Simulation summary

According to Stillinger-Weber (force field), cubic zinc sulfide (+3% biaxial strain in the (001) plane) has an energy difference ΔE with respect to the unstrained lattice of 9.213 meV per atom and a half-trace of the in-plane stress tensor (compression negative) of 2.624 GPa.
At the PBE+D3(BJ) level, a two-dimensional structure of AsSbSTe<sub>2</sub> (remark: doubtful) shows an E<sub>vac</sub> − E<sub>VBM</sub> of 5.93 eV.
According to HSE06, AlSi<sub>2</sub>TaO<sub>8</sub> in I-4m2, #119 has a calculated E<sub>g</sub> of 5.46 eV.
At the PBE+D3(BJ) level, 2H-WSe2 in P63/mmc (+1.6% biaxial strain in the (0001) plane, other dimensions held) shows a calculated lowest direct bandgap of 1.377 eV. As measured, unstrained WSe2 (2H, P63/mmc) has a smallest direct gap of 1.71 eV (77 K, A exciton transition energy, exciton binding not added).
According to rigid-ion Morse (force field), ZrGeO4 in P21 (remark: doubtful: it relaxed to a cell whose proportions differ from the given one's by over 8%) has a V/N of 11.0 Å³/atom. As measured, ZrGeO4 (I41/a) has a volume of 10.41 Å³/atom (diffraction).
At the PET-OMat-S (machine-learned potential) level, GeSi3C3Sn in Pm (remark: without LO-TO splitting) shows a highest phonon wavenumber at q = 0 (without LO–TO splitting) of 778 1/cm.
According to PBE, Bi<sub>3</sub>AlO<sub>6</sub> in R3, #146 (remark: doubtful) has a hole effective mass (harmonic mean over directions) of 1.785 m_e.
According to TPSS, LuAuSn in P63mc (at 4.5 GPa) has a N(E<sub>F</sub>) of 0.155 states/eV per atom.
According to PBEsol, NbMnCoAl in F-43m, #216 (-1% biaxial strain in the (001) plane) has a calculated E<sub>g</sub> of 0.00 eV.
At the PBE+rVV10L level, Ta2Ru3Co3 in Pmmm shows a calculated E<sub>g</sub> of 0.00 eV.
According to WC, MnMoGe<sub>2</sub> in P2<sub>1</sub>, #4 has a net magnetization of 0.61 μ_B/atom.
At the PBE level, CuAlAsBr in I212121 shows a lowest zone-centre optic mode frequency (negative when imaginary) of 15.10 1/cm.
At the RPBE level, Ta<sub>5</sub>TiC<sub>3</sub>Si<sub>3</sub> in Cm, #8 (-0.75% biaxial strain in the (001) plane) shows a N(E) within ~0.4 eV of E<sub>F</sub> of 0.417 states/eV per atom.
According to AM05, Ni2CuSb in Fm-3m has a formation enthalpy of -0.16 eV per atom.
According to HSE06@PBE, HgZn<sub>5</sub>Se<sub>6</sub> in Pm, #6 (-1% biaxial strain in the (001) plane) has a calculated E<sub>g</sub> of 1.60 eV.
According to PET-OMat-S (machine-learned potential), In<sub>3</sub>GaAs<sub>2</sub>Sb<sub>2</sub> in R3m, #160 (+1% uniaxial strain along [11-20], other dimensions held) has an energy difference ΔE with respect to the unstrained lattice of 0.672 meV per atom and an applied uniaxial stress (σ > 0 for tension) of 0.706 GPa.